[HSE] Rb₂TlInBr₄ in P2/m, at the lattice parameters of K₂TlInBr₄: calculated bandgap = 3.40 eV
[OFR2] YGa₄N₅ in I4/m: harmonic mean of the directional hole effective masses = 0.416 m_0
[SevenNet-0+D3(BJ) (machine-learned potential)] CaC4O4 in I41/amd: E_form = -1.23 eV atom⁻¹
[r²SCAN] magnesium sulphide in P6₃mc: minimum optical phonon frequency ω_min at the Γ point (imaginary modes negative) = 36.64 cm⁻¹
[vdW-DF2] AgCdIrH6 in F-43m: E_form = 0.01 eV atom⁻¹
[MACE-MPA-0 (machine-learned potential)] argentous oxide in Fm3̄m (remark: without LO-TO splitting): top zone-centre optical mode = 115 cm⁻¹; vs experimental value: Ag2O (Pn-3m): highest zone-centre phonon 540 cm⁻¹ (powder, 300 K, far-infrared absorption)
[r²SCAN] Bi₄As₂Se₃O in Cm: calculated minimum vertical band gap = 0.612 eV
[TM] ordered Mg₀.₅Cd₀.₅ in P4/mmm: average volume per atom = 20.4 Å3/atom; vs experimental value: Mg0.5Cd0.5 (Pmma): volume 21.31 Å³/atom (diffraction)
[r²SCAN] ScTa₂Ru₃ in P4/mmm: average volume per atom = 15.9 Å3/atom
[GGA-PBEsol] CaGaN in P4/nmm: average volume per atom = 15.5 Å3/atom; vs experimental value: volume 16.05 Å³/atom (diffraction)
[WC] AgGaSn2 in P4/mmm: average volume per atom = 22.2 Å3/atom
[r²SCAN] ordered AlAs₀.₇₅Sb₀.₂₅ in Amm2: average volume per atom = 24.5 Å3/atom
[rVV10] CO2 in R-3c (remark: without LO-TO splitting): top zone-centre optical mode = 2312 cm⁻¹; vs experimental value: CO2 (alpha-CO2 (cubic), Pa-3): highest zone-centre phonon 2344 cm⁻¹ (film, 65 K, infrared transmission spectroscopy)
[HSE] TaPtNi₂ in I4/mmm: minimum optical phonon frequency ω_min at the Γ point (imaginary modes negative) = 107.7 cm⁻¹
[HSE] InGa₆P₇ in R3m, ε_biax = +1% in the (0001) plane: lattice constant a = 3.945 Å, lattice parameter c = 66.87 Å, ρ_calc = 4.145 g/cc, avg. NN distance rNN = 2.378 Å, d_min(In–first shell) = 2.481 Å, first-shell In bond distance (max.) = 2.548 Å
[N12-SX] In₃AlAs₃Sb in Pmm2, P = 1 GPa: average volume per atom = 27.9 Å3/atom
[r²SCAN+rVV10] Cr₃N₂ in R3̄m, -1.6% strain applied along the [11̄00] axis: D(E) averaged from about 0.2 eV below to about 0.2 eV above EF = 0.682 states/eV per atom, elastic strain energy = 3.572 meV/atom, uniaxial stress (tension positive) = -8.451 GPa
[PET-MAD-S 1.6 (machine-learned potential)] MoW2N3 in R32: average volume per atom = 10.1 Å3/atom
[HSE] InAl₂B₂N₅ in Imm2, -3% strain applied along the [001] axis: first-shell N bond distance (max.) = 2.079 Å, mean ε_trans = 1.005 %
[PET-OMat-S (machine-learned potential)] ZrVSb in I4/mmm: compression modulus = 123 GPa
[r²SCAN] zinc tantalate in Imm2 (remark: doubtful): harmonic mean of the directional hole effective masses = 1.616 m_0
[WC] GaAl2BN4 in R3m: CBM effective mass = 0.40 m_0
[optPBE-vdW] Mg₂LuAg in F4̄3m: compression modulus = 53 GPa
[PET-MAD-S 1.6 (machine-learned potential)] SnSi3 in P-4m2, +3% uniaxial strain along [100]: average volume per atom = 23.8 Å3/atom
[HSE] ordered BeS₀.₅Te₀.₅ in I4̄2d, under biaxial strain of +3.6% in the (001) plane, other dimensions fixed: calculated minimum vertical band gap = 2.888 eV
[HSE] zinc orthosilicate in Cmmm: average volume per atom = 9.7 Å3/atom; vs experimental value: Zn2SiO4 (R-3): volume 12.42 Å³/atom (diffraction)
[HSE] RhPt₂Sn in P4/mmm: stiffness matrix element C13 = 174.0 GPa, stiffness matrix element C33 = 342.6 GPa, stiffness matrix element C44 = 97.08 GPa, polycrystalline Poisson's ratio ν (Hill average) = 0.320, polycrystalline longitudinal elastic wave velocity vl = 4.695 km s⁻¹, polycrystalline transverse sound velocity = 2.414 km s⁻¹
[r²SCAN] ScInAl₂N₄ in I4̄: stiffness matrix element C33 = 210.7 GPa, stiffness matrix element C44 = 120.9 GPa, polycrystalline Poisson's ratio ν (Hill average) = 0.306, polycrystalline longitudinal elastic wave velocity vl = 7.878 km s⁻¹, polycrystalline transverse sound velocity = 4.164 km s⁻¹, ΘD (elastic) = 597.0 K
[GGA-PBEsol] NbCo₄Al in F4̄3m, +1.5% strain applied along the [001] axis: average volume per atom = 11.8 Å3/atom
[r²SCAN] ZrSn2C3 in Imm2: average volume per atom = 16.3 Å3/atom
[GGA-PBEsol] HgZnSn2P4 in I-4: average volume per atom = 23.6 Å3/atom
[r²SCAN] ordered NbAs₀.₅P₀.₅ in Pc, [100], [010] shear strain component = +3.6%: calculated bandgap = 0.00 eV